Calculated properties

## PtBaTeO6 in P312, no. 149
HSE results
atomic volume: 15.4 Å^3/atom

## In4AuIrCaSr in P1, no. 1
GGA-PBEsol results
atomic volume: 23.3 Å^3/atom

## Al2AsP in P4/mmm
r²SCAN results
atomic volume: 17.1 Å^3/atom

## lead sesquioxide in Pnma, no. 62
GGA-PBEsol results
atomic volume: 14.9 Å^3/atom
experiment: Pb2O3 (P21/c): volume 15.28 Å³/atom (diffraction)

## Rh2HoB2C in I4/mmm, no. 139
PET-OMat-S (machine-learned potential) results
remark: not the ground state
atomic volume: 12.3 Å^3/atom

## barium thallium molybdenum oxide BaTl2Mo2O8 in R-3m, no. 166
SG4 results
atomic volume: 17.7 Å^3/atom

## NbAg3Se3Te in R3m, no. 160
r²SCAN results
atomic volume: 30.4 Å^3/atom

## indium aluminum arsenide In5AlAs6 in P31m, no. 157
HSE results
atomic volume: 27.4 Å^3/atom

## Ru-Rh compound RuRh in P-3m1, no. 164
GGA-PBEsol results
atomic volume: 13.4 Å^3/atom

## Ba-In-Ga-Bi compound Ba4In3GaBi4 in P3m1, no. 156
r²SCAN results
atomic volume: 37.0 Å^3/atom

## Heusler InAu2Er
GGA-PBEsol results
atomic volume: 20.4 Å^3/atom
experiment: volume 20.21 Å³/atom (diffraction)

## Ta-Ti-Mo compound TaTi2Mo5 in P42/mmc, no. 131
r²SCAN results
atomic volume: 15.9 Å^3/atom

## lanthanum platinum germanide LaPt2Ge in Cmcm, no. 63
r²SCAN results
atomic volume: 20.7 Å^3/atom

## Sr-Au-Sn compound Sr3Au2Sn in P4/mmm, no. 123
r²SCAN results
atomic volume: 29.3 Å^3/atom

## Al6Ag2AsP3Te4 in Fmm2, no. 42
r²SCAN results
atomic volume: 25.5 Å^3/atom

## Sc2Si3Ge3 in C2/m, no. 12
PET-OMat-S (machine-learned potential) results
atomic volume: 17.8 Å^3/atom

## BaTa4O6 in P4/mmm
r²SCAN results
atomic volume: 13.1 Å^3/atom

## Ta-Mo compound Ta4Mo3 in P6/mmm, no. 191
PET-MAD-S 1.6 (machine-learned potential) results
atomic volume: 17.2 Å^3/atom

## ZnInAsSe in R3m
SOGGA results
atomic volume: 25.2 Å^3/atom

## Fe5Ir in Cmmm
SevenNet-l3i5 (machine-learned potential) results
atomic volume: 12.0 Å^3/atom

## Al2NiCoIr2Zr2 in P-4m2, no. 115
GAM results
atomic volume: 15.3 Å^3/atom

## TiHfS2Se2 in P2/m, no. 10
vdW-DF2 results
atomic volume: 24.7 Å^3/atom

## tetraberyllium boride in P4/nmm, no. 129
GGA-PBEsol results
atomic volume: 7.8 Å^3/atom
experiment: volume 8.00 Å³/atom (diffraction)

## Ca2PoTe in P4/mmm, no. 123
GAM results
atomic volume: 36.0 Å^3/atom